## MoW (P4/nmm), 4 + 4 superlattice
r²SCAN results
remark: doubtful: differences from other cells or methods may come from unequal k-meshes, smearings or other settings
modulus of rigidity (Hill average): 135.1 GPa
VRH-averaged elastic modulus E: 351.8 GPa

## orthorhombic AgNi (Cmmm, orthorhombic)
EAM (force field) results
modulus of rigidity (Hill average): 33.69 GPa
VRH-averaged elastic modulus E: 91.99 GPa
highest zone-center phonon frequency of the computed cell: 263.0 cm-1
Voigt-Reuss-Hill Poisson ratio ν_VRH: 0.365
longitudinal wave velocity of the polycrystalline aggregate: 4.075 km/s
aggregate shear-wave velocity V_S: 1.879 km/s

## TaNbRu2Co2Al2 (P-4m2), 1 + 1 superlattice
MACE-MPA-0 (machine-learned potential) results
modulus of rigidity (Hill average): 82.94 GPa
VRH-averaged elastic modulus E: 222.5 GPa
Voigt-Reuss-Hill Poisson ratio ν_VRH: 0.341
longitudinal wave velocity of the polycrystalline aggregate: 5.996 km/s
aggregate shear-wave velocity V_S: 2.943 km/s
Θ_D (elastic): 407.9 K

## tetragonal FeCo2Ni2 (P4/m, tetragonal), (1,1) superlattice
MACE-MPA-0 (machine-learned potential) results
modulus of rigidity (Hill average): 93.27 GPa
VRH-averaged elastic modulus E: 241.4 GPa
Voigt-Reuss-Hill Poisson ratio ν_VRH: 0.294
longitudinal wave velocity of the polycrystalline aggregate: 6.073 km/s
aggregate shear-wave velocity V_S: 3.281 km/s
Θ_D (elastic): 487.9 K

## triclinic Ni4AlGaSi2Ge4 (P1, triclinic), (1,1) superlattice
PET-OMat-S (machine-learned potential) results
modulus of rigidity (Hill average): 67.95 GPa
VRH-averaged elastic modulus E: 173.2 GPa
highest zone-center phonon frequency of the computed cell: 325.7 cm-1
Voigt-Reuss-Hill Poisson ratio ν_VRH: 0.274
longitudinal wave velocity of the polycrystalline aggregate: 5.776 km/s
aggregate shear-wave velocity V_S: 3.222 km/s

## monoclinic Zn2Hg4TeSSe4 (Cm, monoclinic), (1,1) superlattice
Stillinger-Weber (force field) results
modulus of rigidity (Hill average): 22.57 GPa
VRH-averaged elastic modulus E: 60.04 GPa
highest zone-center phonon frequency of the computed cell: 410.2 cm-1
Voigt-Reuss-Hill Poisson ratio ν_VRH: 0.330
longitudinal wave velocity of the polycrystalline aggregate: 3.487 km/s
aggregate shear-wave velocity V_S: 1.756 km/s

## orthorhombic Ag2CuNi (Cmm2, orthorhombic), (2,2) superlattice
EAM (force field) results
modulus of rigidity (Hill average): 30.80 GPa
VRH-averaged elastic modulus E: 84.75 GPa
Voigt-Reuss-Hill Poisson ratio ν_VRH: 0.376
longitudinal wave velocity of the polycrystalline aggregate: 4.025 km/s
aggregate shear-wave velocity V_S: 1.796 km/s
Θ_D (elastic): 246.3 K

## SiSe2 (I-42d)
PET-MAD-S 1.6 (machine-learned potential) results
modulus of rigidity (Hill average): 17.99 GPa
VRH-averaged elastic modulus E: 44.00 GPa
elastic stiffness constant C11: 49.06 GPa
elastic stiffness constant C12: 1.66 GPa
elastic stiffness constant C13: 25.38 GPa
elastic stiffness constant C33: 45.37 GPa

## monoclinic Mo2NiPt (P2/m, monoclinic), (2,2) superlattice
EAM (force field) results
remark: doubtful: it relaxed to a cell whose proportions differ from the given one's by over 8%
modulus of rigidity (Hill average): 42.54 GPa
VRH-averaged elastic modulus E: 116.8 GPa
Voigt-Reuss-Hill Poisson ratio ν_VRH: 0.373
longitudinal wave velocity of the polycrystalline aggregate: 4.107 km/s
aggregate shear-wave velocity V_S: 1.850 km/s
Θ_D (elastic): 252.5 K

## zinc-blende GaN (F-43m)
r²SCAN results
modulus of rigidity (Hill average): 111.8 GPa
VRH-averaged elastic modulus E: 281.5 GPa
elastic stiffness constant C11: 279.2 GPa
elastic stiffness constant C12: 153.1 GPa
elastic stiffness constant C44: 163.9 GPa
Voigt-Reuss-Hill Poisson ratio ν_VRH: 0.260
experiment: C11 = 285 GPa (4.7 K, picosecond acoustics); GaN (F-43m): Young's modulus = 293 GPa (film, Berkovich nanoindentation), C12 = 149 GPa (film, 515 nm, 295 K, surface Brillouin scattering), C44 = 157.7 GPa (film, 515 nm, 295 K, surface Brillouin scattering); GaN (P63mc): shear modulus = 118 GPa; GaN (wurtzite, P63mc): Poisson's ratio = 0.23

## hexagonal SrLiP (P-6m2, hexagonal)
r²SCAN results
modulus of rigidity (Hill average): 32.21 GPa
VRH-averaged elastic modulus E: 78.17 GPa
elastic stiffness constant C11: 105.8 GPa
elastic stiffness constant C12: 26.53 GPa
elastic stiffness constant C13: 10.07 GPa
elastic stiffness constant C33: 105.0 GPa

## tetragonal Zr3Cu2In (P4/mmm, tetragonal)
PET-MAD-S 1.6 (machine-learned potential) results
modulus of rigidity (Hill average): 25.28 GPa
VRH-averaged elastic modulus E: 69.89 GPa
elastic stiffness constant C11: 112.8 GPa
elastic stiffness constant C12: 90.48 GPa
elastic stiffness constant C13: 91.50 GPa
elastic stiffness constant C33: 117.4 GPa

## tetragonal ordered PbSe0.5S0.5 (P4/mmm, tetragonal), (1,1) superlattice
GGA-PBEsol results
modulus of rigidity (Hill average): 31.48 GPa
VRH-averaged elastic modulus E: 79.68 GPa
Voigt-Reuss-Hill Poisson ratio ν_VRH: 0.266
longitudinal wave velocity of the polycrystalline aggregate: 3.500 km/s
aggregate shear-wave velocity V_S: 1.977 km/s
Θ_D (elastic): 218.0 K

## Dy2VAsO8 (I-4m2), 1 + 1 superlattice
MACE-MPA-0 (machine-learned potential) results
modulus of rigidity (Hill average): 52.51 GPa
VRH-averaged elastic modulus E: 139.4 GPa
highest zone-center phonon frequency of the computed cell: 864.6 cm-1
Voigt-Reuss-Hill Poisson ratio ν_VRH: 0.327
longitudinal wave velocity of the polycrystalline aggregate: 5.912 km/s
aggregate shear-wave velocity V_S: 2.998 km/s

## orthorhombic TaTiW2 (Pmma, orthorhombic), (2,2) superlattice
EAM (force field) results
modulus of rigidity (Hill average): 100.7 GPa
VRH-averaged elastic modulus E: 263.8 GPa
Voigt-Reuss-Hill Poisson ratio ν_VRH: 0.310
longitudinal wave velocity of the polycrystalline aggregate: 4.963 km/s
aggregate shear-wave velocity V_S: 2.606 km/s
Θ_D (elastic): 339.5 K

## monoclinic Sc2Fe2CoAl (C2/m, monoclinic)
PET-OMat-S (machine-learned potential) results
modulus of rigidity (Hill average): 52.52 GPa
VRH-averaged elastic modulus E: 135.3 GPa
highest zone-center phonon frequency of the computed cell: 402.9 cm-1
Voigt-Reuss-Hill Poisson ratio ν_VRH: 0.288
longitudinal wave velocity of the polycrystalline aggregate: 5.726 km/s
aggregate shear-wave velocity V_S: 3.125 km/s

## BaSrFeRuO6 (R-3m), 2 + 2 superlattice
PET-OMat-S (machine-learned potential) results
modulus of rigidity (Hill average): 79.29 GPa
VRH-averaged elastic modulus E: 201.5 GPa
Voigt-Reuss-Hill Poisson ratio ν_VRH: 0.270
longitudinal wave velocity of the polycrystalline aggregate: 6.384 km/s
aggregate shear-wave velocity V_S: 3.581 km/s
Θ_D (elastic): 506.8 K

## tetragonal Co2HfGe2 (I4/mmm, tetragonal)
MACE-MPA-0 (machine-learned potential) results
modulus of rigidity (Hill average): 63.52 GPa
VRH-averaged elastic modulus E: 169.7 GPa
elastic stiffness constant C11: 214.6 GPa
elastic stiffness constant C12: 135.0 GPa
elastic stiffness constant C13: 149.9 GPa
elastic stiffness constant C33: 263.9 GPa

## monoclinic Fe2Co2Ni3Pd3 (Pc, monoclinic), (2,2) superlattice
EAM (force field) results
modulus of rigidity (Hill average): 46.67 GPa
VRH-averaged elastic modulus E: 127.2 GPa
Voigt-Reuss-Hill Poisson ratio ν_VRH: 0.362
longitudinal wave velocity of the polycrystalline aggregate: 4.729 km/s
aggregate shear-wave velocity V_S: 2.197 km/s
Θ_D (elastic): 317.9 K

## trigonal Ce2Au2SiGe (P3m1, trigonal), (1,1) superlattice
MACE-MPA-0 (machine-learned potential) results
modulus of rigidity (Hill average): 39.63 GPa
VRH-averaged elastic modulus E: 100.8 GPa
highest zone-center phonon frequency of the computed cell: 268.9 cm-1
Voigt-Reuss-Hill Poisson ratio ν_VRH: 0.271
longitudinal wave velocity of the polycrystalline aggregate: 3.636 km/s
aggregate shear-wave velocity V_S: 2.038 km/s

## monoclinic Ba3Ca3S5 (C2/m, monoclinic), (2,2) superlattice
PET-OMAD-S (machine-learned potential) results
modulus of rigidity (Hill average): 28.34 GPa
VRH-averaged elastic modulus E: 69.89 GPa
Voigt-Reuss-Hill Poisson ratio ν_VRH: 0.233
longitudinal wave velocity of the polycrystalline aggregate: 4.745 km/s
aggregate shear-wave velocity V_S: 2.800 km/s
Θ_D (elastic): 300.9 K

## trigonal Ca2MgBeSb2H2 (P3m1, trigonal), (1,1) superlattice
PET-MAD-S 1.6 (machine-learned potential) results
modulus of rigidity (Hill average): 26.33 GPa
VRH-averaged elastic modulus E: 65.93 GPa
elastic stiffness constant C11: 90.24 GPa
elastic stiffness constant C12: 36.61 GPa
elastic stiffness constant C13: 23.05 GPa
elastic stiffness constant C33: 63.00 GPa

## monoclinic BaNiPdGa (P2_1/m, monoclinic), (2,2) superlattice
SevenNet-0 (machine-learned potential) results
modulus of rigidity (Hill average): 20.16 GPa
VRH-averaged elastic modulus E: 53.63 GPa
Voigt-Reuss-Hill Poisson ratio ν_VRH: 0.330
longitudinal wave velocity of the polycrystalline aggregate: 3.445 km/s
aggregate shear-wave velocity V_S: 1.735 km/s
Θ_D (elastic): 203.5 K

## tetragonal CrFePt6 (P4/mmm, tetragonal), (1,1) superlattice
PET-OMat-S (machine-learned potential) results
modulus of rigidity (Hill average): 82.54 GPa
VRH-averaged elastic modulus E: 215.4 GPa
Voigt-Reuss-Hill Poisson ratio ν_VRH: 0.305
longitudinal wave velocity of the polycrystalline aggregate: 4.063 km/s
aggregate shear-wave velocity V_S: 2.153 km/s
Θ_D (elastic): 291.1 K

## tetragonal HfMn2Co2Zn (P-4m2, tetragonal), (2,2) superlattice
SevenNet-l3i5 (machine-learned potential) results
modulus of rigidity (Hill average): 44.23 GPa
VRH-averaged elastic modulus E: 119.7 GPa
Voigt-Reuss-Hill Poisson ratio ν_VRH: 0.353
longitudinal wave velocity of the polycrystalline aggregate: 4.380 km/s
aggregate shear-wave velocity V_S: 2.087 km/s
Θ_D (elastic): 298.4 K

## tetragonal Sc2Pt2Pd2ZnCd (P-4m2, tetragonal), (1,1) superlattice
MACE-MPA-0 (machine-learned potential) results
modulus of rigidity (Hill average): 50.39 GPa
VRH-averaged elastic modulus E: 134.3 GPa
Voigt-Reuss-Hill Poisson ratio ν_VRH: 0.333
longitudinal wave velocity of the polycrystalline aggregate: 4.326 km/s
aggregate shear-wave velocity V_S: 2.166 km/s
Θ_D (elastic): 282.3 K

## TaNbFe2Ni4 (P4/mmm), 1 + 1 superlattice
PET-OMat-S (machine-learned potential) results
modulus of rigidity (Hill average): 100.5 GPa
VRH-averaged elastic modulus E: 254.7 GPa
elastic stiffness constant C11: 329.6 GPa
elastic stiffness constant C12: 52.72 GPa
elastic stiffness constant C13: 143.2 GPa
elastic stiffness constant C33: 322.0 GPa

## tetragonal ordered Ta0.5Nb0.5Mo3 (P4/mmm, tetragonal), (1,1) superlattice
MACE-MPA-0 (machine-learned potential) results
modulus of rigidity (Hill average): 101.9 GPa
VRH-averaged elastic modulus E: 273.7 GPa
elastic stiffness constant C11: 413.2 GPa
elastic stiffness constant C12: 275.3 GPa
elastic stiffness constant C13: 181.0 GPa
elastic stiffness constant C33: 517.6 GPa

## orthorhombic CoNi3Se2S2 (Cmm2, orthorhombic), (1,1) superlattice
GGA-PBEsol results
modulus of rigidity (Hill average): 24.98 GPa
VRH-averaged elastic modulus E: 65.26 GPa
highest zone-center phonon frequency of the computed cell: 359.7 cm-1
Voigt-Reuss-Hill Poisson ratio ν_VRH: 0.306
longitudinal wave velocity of the polycrystalline aggregate: 3.971 km/s
aggregate shear-wave velocity V_S: 2.098 km/s

## Ba2La2Cu2Se3S3 (Pm), 1 + 1 superlattice
PET-MAD-S 1.6 (machine-learned potential) results
modulus of rigidity (Hill average): 24.15 GPa
VRH-averaged elastic modulus E: 61.62 GPa
highest zone-center phonon frequency of the computed cell: 276.4 cm-1
Voigt-Reuss-Hill Poisson ratio ν_VRH: 0.276
longitudinal wave velocity of the polycrystalline aggregate: 3.941 km/s
aggregate shear-wave velocity V_S: 2.193 km/s

## orthorhombic CoAlGe (Pnma, orthorhombic)
PET-OMat-S (machine-learned potential) results
modulus of rigidity (Hill average): 64.78 GPa
VRH-averaged elastic modulus E: 164.0 GPa
highest zone-center phonon frequency of the computed cell: 368.1 cm-1
Voigt-Reuss-Hill Poisson ratio ν_VRH: 0.266
longitudinal wave velocity of the polycrystalline aggregate: 5.820 km/s
aggregate shear-wave velocity V_S: 3.287 km/s

## tetragonal CoPdNi6Ge4 (P4mm, tetragonal), (1,1) superlattice
PET-OMat-S (machine-learned potential) results
modulus of rigidity (Hill average): 35.70 GPa
VRH-averaged elastic modulus E: 99.93 GPa
elastic stiffness constant C11: 191.9 GPa
elastic stiffness constant C12: 160.5 GPa
elastic stiffness constant C13: 126.0 GPa
elastic stiffness constant C33: 291.4 GPa